Simulation summary

Ba2TiSnO6 (space group P4/mmm) was studied in DFT-PBEsol, where its ΔE vs. Pmm2 order equals -1.150 meV atom⁻¹.

Within DFT (LDA), Nb2Cs2I3Br3 (space group Amm2) (under biaxial strain of -1% in the (001) plane) (remark: without LO-TO splitting) is found to have a maximum zone-center phonon frequency (no LO-TO splitting) of 295 1/cm.

Co2HfSi2 (space group I4/mmm) was studied in WC, where its volume equals 13 Å3/atom.

AuNbCGe (space group R3m) was studied in PET-MAD-S 1.6 (machine-learned potential), where its formation enthalpy equals 0.2 eV atom⁻¹.

A sheet of antimony (Sb) was studied in DFT-r2SCAN (remark: without LO-TO splitting), where its maximum zone-center phonon frequency (no LO-TO splitting) equals 209 1/cm.

the thallium indium phosphide TlIn2P3 (space group P3m1) was studied in SevenNet-l3i5 (machine-learned potential), where its min. optical phonon freq. at Γ (imag. as negative) equals 46.94 1/cm.

the manganese cobalt zinc antimonide Mn3Co6Zn2Sb (space group P-3m1) was studied in DFT-PBE (remark: doubtful), where its D(E) averaged from about 0.4 eV below to about 0.4 eV above EF equals 0.731 states/eV per atom.

Within PET-OMAD-S (machine-learned potential), the tantalum niobium phosphide TaNb5P6 (space group Imm2) (under biaxial strain of +1.2% in the (010) plane) is found to have a volume of 16 Å3/atom.

Within PET-OMat-S (machine-learned potential), the lithium rhenium molybdenum nitride Li12ReMoN8 (space group P-4m2) is found to have a min. optical phonon freq. at Γ (imag. as negative) of 144.2 1/cm.

Within revPBE, fcc titanium is found to have an incompressibility of 109 GPa. In the lab, Ti (P63/mmc) shows a bulk modulus of 108 GPa (polycrystal, annealed, commercial purity).

the hafnium zirconium oxide Hf2ZrO6 (space group Immm) was studied in DFT-PBE, where its formation enthalpy equals -3.4 eV atom⁻¹.

Within EAM (force field), the Ta-W compound TaW (space group Cmmm) (ε_biax = -3.6% in the (100) plane, all other strains zero) is found to have a min. optical phonon freq. at Γ (imag. as negative) of 97.88 1/cm.

titanium digermanide (TiGe2) (space group Immm) was studied in DFT (LDA), where its electronic DOS g(EF) equals 0.564 states/eV per atom and its mean magnitude of the group velocity on the Fermi surface equals 5.782 10⁵ m/s.

the manganese cobalt silver antimonide Mn2CoAgSb2 (space group R3m) was studied in vdW-DF-C09, where its net spin moment equals 1.3 μB per atom.

CuBiSbCl (space group P3m1) (at 0.5 GPa) was studied in DFT (LDA) (remark: doubtful), where its harmonic mean of the directional hole effective masses equals 0.191 mₑ.

cubic calcium ruthenium trioxide (space group Pm-3m) was studied in SevenNet-0 (machine-learned potential), where its volume equals 12 Å3/atom. Measurements on CaRuO3 (Pnma) find a volume of 11.29 Å³/atom (diffraction).

Within PBE+D3(BJ), BiSb3Se6 (space group R3m) (under biaxial strain of -3% in the (0001) plane) is found to have a calculated Eg of 0.0 eV.

Within DFT-PBEsol, NaGa4 (space group I4/mmm) (-3.6% biaxial strain in the (001) plane, other dimensions held) is found to have a D(E) averaged from about 0.2 eV below to about 0.2 eV above EF of 0.184 states/eV per atom, an E_strain of 20.27 meV atom⁻¹ and a mean in-plane stress (negative in compression) of -4.927 GPa.

antifluorite lithium telluride was studied in GW (G0W0 from PBE), where its calculated Eg equals 3.8 eV.

A sheet of GaSe (+0.5% uniaxial strain along a shortest lattice vector) was studied in HSE06@PBE, where its calculated Eg equals 2.7 eV.

Within SevenNet-0 (machine-learned potential), the zirconium titanium molybdenum silicide ZrTi2MoSi8 (space group C222) (uniaxial [001] strain of -3.6%) is found to have an E_strain of 9.993 meV atom⁻¹ and a tension-positive uniaxial stress of -6.366 GPa.

Within SevenNet-0 (machine-learned potential), the lead tin selenide Pb6SnSe7 (space group R-3) is found to have a min. optical phonon freq. at Γ (imag. as negative) of 18.08 1/cm.

the cobalt ruthenium palladium silicide Co2RuPdSi8 (space group Pmm2) was studied in MACE-MPA-0 (machine-learned potential), where its min. optical phonon freq. at Γ (imag. as negative) equals 69.75 1/cm.

Within DFT-PBE, Ga4AlAs4Sb (space group Imm2) is found to have a longest Sb bond length in the first coordination shell of 2.630 Å.